Simulation summary

According to r2SCAN meta-GGA, the (1 1 0) facet of MgRh2Al intermetallic [No. 123] (8.5-Å-thick slab) has a work function of 4.45 eV. According to HSEsol+SOC, La2Os4Ga3CuC2 [No. 107] (remark: doubtful: it includes the strain energy of another functional's geometry) has an energy of mixing from LaOs2Ga2C and LaOs2Cu2C in the P4/mmm structure of -63.49 meV/atom. At the HISS level, the cobalt bismuth sulfide CoBiS2 [No. 12] shows a density of states within about 0.4 eV of the Fermi level of 0.118 states/eV per atom. At the r²SCAN+SOC level, Y-site Lu in CaC2-type YC2 (substitution level 1/8) shows a substitution energy of 0.22 eV. At the r²SCAN+rVV10 level, Pd-site Pt (site 3 of 7) in Pd13Cu3 intermetallic [No. 38] (substitution level 1/26) shows a density of states within about 0.4 eV of the Fermi level of 1.366 states/eV per atom. According to BEEF-vdW, the zinc vanadium oxide ZnV2O4 [No. 227] (remark: not the ground state) has a density of states within about 0.4 eV of the Fermi level of 0.591 states/eV per atom, a spin polarisation near the Fermi level of 88.63 % and a largest spin moment on one atom of 1.812 μB. In the lab, it shows an ordered moment of 0.65 μB (for V, in the slightly tetragonal phase below 51 K, at 1.8 K, by neutron diffraction, on a powder). According to DFT-LDA, the (11-20) surface of ScInSe2 [R-3m] (7.7 Å film) has an electron affinity of 3.91 eV. According to DFT (PBEsol), the (1 0 0) facet of thorium iron silicide ThFe2Si2 [No. 139] (6.0-Å-thick slab) has a mean distance to the nearest neighbour of 2.403 Å, a distance between the film's outermost nuclei of 4.034 Å and a shortest distance between two atoms of 2.193 Å. At the DFT (PBEsol) level, the (0 0 1) facet of BaPtAl2 intermetallic [No. 63] (11.0-Å-thick slab) shows a surface energy of 1.07 J/m². According to optPBE-vdW, the (1 0 0) facet of LaCN2F [No. 63] (7.7-Å-thick slab) has an ionization potential of 5.32 eV. At the HSE06 hybrid DFT level, the (1 0 0) facet of RhAsP [No. 14] (10.9-Å-thick slab) shows an ionization potential of 5.44 eV. At the HISS level, the (0 0 1) facet of thallium nickel oxide TlNiO3 [No. 62] (7.8-Å-thick slab) (remark: doubtful) shows a theoretical band gap of 1.15 eV. According to HISS, the (1 0 0) facet of magnesium mercury zinc telluride Mg2HgZn2Te5 [No. 44] (4.4-Å-thick slab) has an ionization potential of 6.25 eV. According to DFT-LDA, the magnesium titanium indium nitride MgTi4InN2 [No. 187] has a density of states within about 0.2 eV of the Fermi level of 0.593 states/eV per atom. According to r2SCAN meta-GGA, neutral interstitial C in V4MoAl intermetallic [No. 123] (cell size N_atoms = 24) has a largest shift of a host atom of 0.327 Å. According to r2SCAN meta-GGA, Zn substituting for Au in Pt2Au2Cu3 [P-1] (1 in 8) has a substitution energy of -0.80 eV.